At the HSE06 level, trigonal In2Al2PSb3 (P3m1) shows a calculated band gap of 0.00 eV.
According to r²SCAN+rVV10, monoclinic KLiCdS2 (P2/c) (remark: doubtful: it includes the strain energy of another functional's geometry) has a heat of formation of -1.11 eV per atom.
According to PBEsol, Be3MgTe4 (P-43m) has an average volume per atom of 24.7 Å^3/atom.
According to r²SCAN, rock-salt gallium(III) phosphide (Fm-3m) has a mean density of states in a window of roughly ±0.4 eV centred on E_F of 0.449 states/eV per atom and a max. Γ phonon freq. (computed cell) of 278.5 1/cm.
According to PBEsol, tetragonal Ru2RhAl3 (P4/mmm) has an average volume per atom of 13.2 Å^3/atom.
According to HSE06, palmierite-type Ba3Nb2O8 (biaxial ε_∥ = -1.6%, (0001) plane) has a calculated minimum vertical band gap of 6.294 eV.
At the r²SCAN level, BiOF (P63mc) shows a softest optical mode frequency at q = 0 (negative if unstable) of 50.81 1/cm, a mean electronic dielectric constant ε_∞ of 5.398, a n_avg (long-wavelength limit, mean over directions) of 2.323 and a Δn (n_e − n_o) of 0.062. When BiOF (zavaritskite, P4/nmm) is measured, the refractive index is 2.213 (at 589 nm).
According to HISS, cubic nickel disilicide (Fm-3m) (biaxial ε_∥ = +0.75%, (110) plane) has an average volume per atom of 12.8 Å^3/atom. In experiments on unstrained NiSi2 (Fm-3m), the volume is 13.17 Å³/atom (diffraction).
At the SevenNet-0 (machine-learned potential) level, MgCuO2 (Cmme) (+3% uniaxial strain along [010], other dimensions held) shows a strain energy E_s of 7.187 meV atom⁻¹ and a σ_uniaxial (tensile > 0) of 7.465 GPa.
At the PBEsol level, ScAgSSe (R-3m) shows a heat of formation of -1.10 eV per atom.
According to HSE06, monoclinic LaThN2I (P21/m) has a softest optical mode frequency at q = 0 (negative if unstable) of 33.07 1/cm.
According to HSE06, monoclinic CaSbN (P21/m) has a G_VRH of 31.65 GPa, a Young's modulus (Voigt–Reuss–Hill average) of 80.42 GPa, a ν (Hill average) of 0.271, a polycrystalline P-wave velocity of 4.627 km/s, a polycrystalline shear wave velocity of 2.595 km/s and a Debye temperature from elastic constants of 313.1 K.
At the HSE06 level, monoclinic SrTa2S5O (Cm) shows a calculated band gap of 2.14 eV.
According to LDA, cubic gallium(II) selenide (Fm-3m) has a mean density of states in a window of roughly ±0.2 eV centred on E_F of 0.384 states/eV per atom and a mean Fermi velocity ⟨v_F⟩ of 10.57 10⁵ m/s.
At the r²SCAN+D3(BJ) level, monoclinic calcium pyroniobate (C2/m) (remark: doubtful) shows a m_e* of 2.67 m_e.
According to SevenNet-l3i5 (machine-learned potential), tetragonal B5N4Sb (I-4m2) has an elastic modulus C11 of 581.0 GPa, an elastic modulus C12 of 145.5 GPa, an elastic modulus C13 of 153.4 GPa, an elastic modulus C33 of 280.9 GPa and an elastic modulus C44 of -35.06 GPa.